Computed values

compound  symmetry  system  functional  atomic volume [Å³ per atom]  observed
MoS3  Imma  -  DFT (LDA)  18  -
triclinic Al₂AsIn₂N₂P  P1  -  r2SCANh  17  -
LaPdP  I41md  -  BEEF-vdW  22  -
orthorhombic magnesium metavanadate  Amm2  -  DFT-PBEsol  15  MgV2O6 (C2/m): volume 11.28 Å³/atom (diffraction)
H-phase AlNTi₂  -  -  r2SCAN-L  13  -
tetragonal CuMo₄  I4/m  -  PET-OMat-S (machine-learned potential)  15  -
monoclinic Ge₄Se₆Sn  C2/m  -  GAM  30  -
tetragonal magnesium oxide  P4₂/mnm  -1.5% uniaxial strain along [110]  DFT-PBEsol  12  unstrained MgO (Fm-3m): volume 9.34 Å³/atom (296 K, diffraction)